DFT results

Q: What does DFT-LDA give for Y₂SnS₄ (space group C2/m, no. 12)?
A: The elastic Debye temperature is 285.8 K.

Q: What does DFT (r2SCAN) give for Sn₃Pb₃Si₂ (space group P3m1, no. 156) (ε_biax = -0.5% in the (0001) plane)?
A: The volume is 33 Å³ per atom.

Task: estimate the DD-r2SCANH result for Ga2Al3P5 (space group Imm2).
Answer: theoretical smallest direct gap 2.472 eV

Task: estimate the vdW-DF-cx result for Mg₂ScSn (space group P4/mmm, no. 123) (ε_biax = +2.4% in the (001) plane).
Answer: volume 22 Å³ per atom

Q: What does DFT (PBEsol) give for MgHg₃ZnTe₅ (space group R3m, no. 160) (+2.4% axial strain in the [112̄0] direction)?
A: The volume is 33 Å³ per atom.

Task: estimate the DFT (PBEsol) result for Zr₃Mn₃Co₃SiGe₂ (space group Imm2, no. 44).
Answer: formation energy -0.4 eV per atom

Task: estimate the DFT (r2SCAN) result for Sc₄Te₅S (space group P1̄, no. 2).
Answer: formation energy -1.5 eV per atom

Task: estimate the hybrid DFT (HSE06) result for AgGaSiSe₄ (space group I4̄, no. 82).
Answer: theoretical smallest direct gap 2.818 eV

Q: What does DFT (PBEsol) give for WNbCN (space group Pmma, no. 51) (constrained to the TaNbCN lattice)?
A: The electron-phonon coupling constant λ is 0.369 and the electrons' mean free path at 300 K is 7.940 nm.

Q: What does DFT (r2SCAN) give for BeCN₂ (space group I4̄2d, no. 122)?
A: The static dielectric constant is 7.

Task: estimate the TPSS result for Sr₃BaS₄ (space group P4/mmm, no. 123).
Answer: theoretical band gap 2.4 eV

Task: estimate the DFT (r2SCAN) result for RbNa₂YCl₆ (space group R3, no. 146).
Answer: lowest optical phonon at the zone centre (negative if imaginary) 49.31 cm⁻¹, mean electronic relative permittivity 2.483, long-wavelength refractive index (mean over directions) 1.576 and birefringence (extraordinary less ordinary index) -0.002

Task: estimate the DFT (PBEsol) result for MgLiVO₄ (space group Cmcm, no. 63).
Answer: static dielectric constant 9
In experiments on it, the static permittivity is 9.1 (microwave dielectric measurement).

Q: What does hybrid DFT (HSE06) give for Y4ZrTiZn6 (space group C2/m)?
A: The formation energy is -0.3 eV per atom.

Task: estimate the vdW-DF2 result for GaIn₄As₃P₂ (space group R3m, no. 160).
Answer: volume 30 Å³ per atom

Task: estimate the DFT (r2SCAN) result for ScW (space group P4/nmm, no. 129) (constrained to the TiW lattice).
Answer: mean distance to the nearest neighbour 2.691 Å and mean distance from the Sc site to its 14 nearest neighbours 3.001 Å